According to GGA-PBE, Pd4Ga3Si (palladium gallium silicide) in R3 has a V/N of 15.0 Å3/atom. At the GGA-PBE level, the Y-Co-Ga compound YCoGa5 in P4/mmm shows a V/N of 17.5 Å3/atom. According to SevenNet-l3i5 (machine-learned potential), GeSi5N8 in I-4 ((001) biaxial strain, ε = -3%) has a V/N of 9.7 Å3/atom. According to SevenNet-l3i5 (machine-learned potential), Mg2YPO2 in I4/mmm has a V/N of 15.1 Å3/atom. According to PET-OMat-S (machine-learned potential), Pt6GeSi in P4/mmm (at 1.5 GPa) has a V/N of 15.2 Å3/atom. At the GGA-PBEsol level, Rb2KVF6 in Fm-3m shows a V/N of 17.2 Å3/atom. In experiments on it, the volume is 17.36 Å³/atom (diffraction). At the BLYP level, Ca3PbF8 (calcium lead fluoride) in Pm-3m shows a V/N of 15.3 Å3/atom. At the r²SCAN level, the Ag-Cu-Sn compound Ag3Cu3Sn2 in Pmm2 ((001) biaxial strain, ε = +2%) shows a V/N of 16.9 Å3/atom. At the GGA-PBE level, Ge5SiN8 in Pm shows a V/N of 12.4 Å3/atom. At the PET-OMat-S (machine-learned potential) level, alpha-titanium aluminum carbide 312 shows a V/N of 12.8 Å3/atom. At the PBE+U level, Pb2HfTiO6 in Fm-3m (+1.5% biaxial strain in the (001) plane) shows a V/N of 13.9 Å3/atom. At the GGA-PBEsol level, SnGe3Si12 in Cm (+2.4% biaxial strain in the (100) plane) shows a V/N of 22.0 Å3/atom.